Simulation summary

PBE0@PBE gives cotunnite-type CaH2 in Pnma (under +6.75% shear between [001] and [100]) a calculated minimum direct band gap of 5.586 eV.

Experiment gives unstrained GeTe (Fm-3m) a volume of 27.27 Å³/atom (diffraction). r2SCAN+rVV10 predicts that gamma-GeTe ((001)-plane biaxial strain: +1%) has a cell volume per atom of 27.3 Å³/atom.

PBEsol predicts that monoclinic Ti2ZrMoC4 in C2/m has a density of electronic states g(E) within roughly 0.2 eV on either side of the Fermi level of 0.337 states/eV per atom.

SCAN gives NiPS3 in C2/m a total magnetic moment per atom of 0.00 Bohr magnetons per atom.

In the lab, CuGaO2 (Pna21) shows a band gap of 1.47 eV (powder, diffuse reflectance absorption edge). GW (G0W0@PBE) predicts that 2H delafossite CuGaO2 has a calculated minimum direct band gap of 3.265 eV.

PBE predicts that hexagonal Ti6BSi2 in P-62m ((0001)-plane biaxial strain: +1%) has an out-of-plane strain ε⊥ for the (0001) orientation of -0.819 %.

PBEsol gives a sheet of Hf2ZrS3Se3 a calculated VBM–CBM gap of 0.55 eV.

As measured, LaFeO3 (orthorhombic perovskite, Pnma) has an ordered moment of 4.4 μB (for Fe, neutron diffraction). PBEsol gives cubic LaFeO3 in Pm-3m a density of electronic states g(E) within roughly 0.2 eV on either side of the Fermi level of 0.428 states/eV per atom, a spin polarization around the Fermi energy of -50.49 % and a largest atomic spin magnetic moment of 2.688 μ_B.

PBE+D3(BJ) predicts that Ga4Te3Se in P3m1 (+1.5% biaxial strain in the (0001) plane) has a strain energy of 3.149 meV/atom and an average in-plane normal stress (+ tensile, − compressive) of 1.238 GPa.

LDA predicts that CoRu3Si4 in Pm has a density of electronic states g(E) within roughly 0.2 eV on either side of the Fermi level of 0.661 states/eV per atom, a spin polarization around the Fermi energy of 0.71 % and a largest atomic spin magnetic moment of 0.286 μ_B.

Measurements on unstrained ZnS (phase not stated) find an electron mass of 0.27 m_e. r2SCAN predicts that 10H-ZnS (uniaxial strain ε = -1% along [11-20]) has an effective mass of electrons of 0.20 mₑ.

MACE-MPA-0 (machine-learned potential) gives tetragonal TiTaNbRu9 in P4mm a second-order elastic constant C44 of 118.2 GPa, a Hill-averaged Poisson ratio of 0.332, a polycrystalline P-wave velocity of 5.667 km s⁻¹, a transverse sound velocity vt of the polycrystalline aggregate of 2.842 km s⁻¹ and a Debye temperature (elastic) of 386.7 K.

PET-MAD-S 1.6 (machine-learned potential) predicts that orthorhombic Ni2InSb in Pmn21 has a cell volume per atom of 16.1 Å³/atom.

PBEsol predicts that Co6PdNi in Pm has a formation energy from the elements of 0.06 eV per atom.

PBEsol gives hexagonal IrRh2Co9 in P-62m ((0001)-plane biaxial strain: +0.75%) (remark: doubtful: the average over energy may be far from the value at the Fermi level itself, and can even change the other way) a density of electronic states g(E) within roughly 0.4 eV on either side of the Fermi level of 1.152 states/eV per atom.

BLYP gives orthorhombic Sn3HfF10 in Pmmm a calculated VBM–CBM gap of 2.37 eV.

PET-OMat-S (machine-learned potential) gives monoclinic ordered Hf0.5Ti0.5O2 in Pc ((001)-plane biaxial strain: -0.5%) a strain energy of 0.518 meV/atom and an average in-plane normal stress (+ tensile, − compressive) of -1.548 GPa.

PET-OMat-S (machine-learned potential) predicts that orthorhombic SnGePb in Imm2 has a VRH shear modulus G of 18.33 GPa, a Young's modulus (Voigt–Reuss–Hill average) of 47.03 GPa, a Hill-averaged Poisson ratio of 0.283, a polycrystalline P-wave velocity of 3.075 km s⁻¹, a transverse sound velocity vt of the polycrystalline aggregate of 1.692 km s⁻¹ and a Debye temperature (elastic) of 172.6 K.

PBE+D4 predicts that orthorhombic Ga2SiO5 in Pnma has a calculated VBM–CBM gap of 3.22 eV.

PET-OMat-S (machine-learned potential) gives trigonal CaZnO2 in P3m1 ((0001)-plane biaxial strain: -1%) a cell volume per atom of 11.9 Å³/atom.

PBE gives hcp Al in P63/mmc ((0001)-plane biaxial strain: -1%) (remark: without LO-TO splitting) a top zone-centre optical mode of 296 cm-1.

PBE gives cubic LiMgF3 in Pm-3m a D_calc of 3.056 g/cm3, a mean nearest-neighbor separation of 1.967 Å, a unit-cell parameter a of 3.633 Å and an average nearest-neighbor distance at the 12-coordinate Mg site of 2.569 Å.

MACE-MPA-0 (machine-learned potential) gives monoclinic PtPdNi2Ge4 in Pm (remark: without LO-TO splitting) a top zone-centre optical mode of 230 cm-1.

PBEsol predicts that CsRbI8 in Pc (remark: doubtful: it includes the strain energy of another functional's geometry) has a formation energy from the elements of -0.89 eV per atom.